Simulation summary

HSE predicts that IrCs3H6 (Fm-3m, #225) has a volume of 19.0 Å^3/atom.
GGA-PBEsol gives AlPt2Y3Mg3 (P-62m, #189) a volume of 21.5 Å^3/atom.
GGA-PBEsol predicts that Ni5S8 (C2/m, #12) has a volume of 14.3 Å^3/atom.
GGA-PBEsol gives NiCo2RhRu (Cm, #8) a volume of 11.6 Å^3/atom.
PET-OMat-S (machine-learned potential) gives Ga3AlZnPd3Sr2 (Cm, #8) a volume of 20.7 Å^3/atom.
r2SCAN+D3(BJ) predicts that Mg4Se2IBr3 (Cm, #8) has a volume of 25.2 Å^3/atom.
GGA-PBEsol gives Ba3SeTe2 (P-3m1, #164) a volume of 39.6 Å^3/atom.
Experimentally, AmP (Fm-3m) has a volume of 23.29 Å³/atom (diffraction). r²SCAN predicts that NaCl-type AmP has a volume of 23.7 Å^3/atom.
GGA-PBEsol gives TiNb2Ta2C5 (C2/m, #12) a volume of 10.8 Å^3/atom.
GGA-PBEsol gives NiMnCu4Ge2S8 (Amm2, #38) a volume of 17.8 Å^3/atom.
r²SCAN predicts that Pb4SeTe2S (Cmmm, #65) has a volume of 31.7 Å^3/atom.
r2SCAN+D3(BJ) predicts that Ga4InNAs4 (R3m, #160) has a volume of 20.9 Å^3/atom.